Computed values

[LDA] 4H-germanium (0001), H-capped slab of thickness 6.7 Å: E_vac − E_CBM = 4.1 eV
[PBE] K4ZnP2 (11-20) (R-3m), 5.7 Å thick layer: E_vac − E_CBM = 1.6 eV
[PBE+D3(BJ)] antimony phosphate (P21/m), sheet, 1L: E_vac − E_CBM = 2.3 eV
[r²SCAN] cadmium antimonide (010) (Pbca), 12.4 Å thick layer: E_vac − E_CBM = 3.9 eV
[rev-vdW-DF2] r-boron nitride, sheet, 2-layer-thick film (remark: doubtful): E_vac − E_CBM = 1.7 eV; vs experiment: BN (cubic, F-43m): electron affinity = -0.3 eV
[PBEsol] cubic indium arsenide (110) (F-43m), 12.9 Å thick layer: E_vac − E_CBM = 4.3 eV; vs experiment: electron affinity = 4.9 eV (single crystal, (110) face, photoelectric threshold minus gap)
[PBE+D4] Sb2Se2Te (R-3m), sheet, 1 layer: E_vac − E_CBM = 4.6 eV
[HSE06] Sn2STe (Cm), (010) surface, 6.4 Å film (remark: doubtful: the step to a band edge, which was taken from another method's bands, may not hold here): E_vac − E_CBM = 4.0 eV
[HSE06@PBE] cadmium chloride (R-3m), sheet, 1L: E_vac − E_CBM = 3.7 eV
[r2SCAN+D3(BJ)] silica, (10-10) film, approximately 7 Å thick, with Se on the outermost O sites: E_vac − E_CBM = 4.5 eV
[optB88-vdW] ZrSe3 (P21/m), sheet, 1 layer: E_vac − E_CBM = 5.1 eV
[HSE06@PBE] HfSnS4 (110) (Imma), 7.7 Å thick layer: E_vac − E_CBM = 4.9 eV
[PBEsol] wurtzite cadmium sulphide (11-20), 8.3 Å thick layer: E_vac − E_CBM = 4.3 eV; vs experiment: CdS (P63mc): electron affinity = 4.5 eV (approximate value)
[PBE0@PBE] BiSbTe3 (P2/m), sheet, 2-layer-thick film: E_vac − E_CBM = 4.0 eV
[HSE06@PBE] cesium hexachlorogermanate (111) (Fm-3m), 11.4 Å thick layer: E_vac − E_CBM = 3.9 eV
[rSCAN] orthorhombic germanium selenide, sheet, 1L: E_vac − E_CBM = 3.4 eV; vs experiment: GeSe (Pnma): electron affinity = 4.27 eV (ionisation energy less the band gap)
[PW91] demicheleite-(I) (BiSI) (Pnma), (010) surface, 4.2 Å film: E_vac − E_CBM = 4.2 eV; vs experiment: BiSI (Pnma): electron affinity = 4.3 eV (film, nanostructure, UPS ionisation energy minus optical gap)
[HSE06@PBE] KTlCl2 (10-10) (P-3m1), 7.5 Å thick layer: E_vac − E_CBM = 2.1 eV
[PBE] indium nitride, (110) film, slab thickness of about 11 Å: E_vac − E_CBM = 4.8 eV
[PBE] matlockite-type SrFBr (100), 4.2 Å thick layer: E_vac − E_CBM = 2.4 eV
[LAK] HfZrO4 (P21/m), (010) surface, 3.6 Å film: E_vac − E_CBM = 2.3 eV
[r²SCAN] Cu2WP2Cl2, sheet (remark: doubtful): E_vac − E_CBM = 3.7 eV
[vdW-DF-cx] disilicon dinitride oxide (010) (Cmc21), 11.1 Å thick layer: E_vac − E_CBM = 3.7 eV
[PBEsol] Sc2SnO5, (001) film, thickness ≈ 10 Å, indices referred to the ordered cell: E_vac − E_CBM = 2.1 eV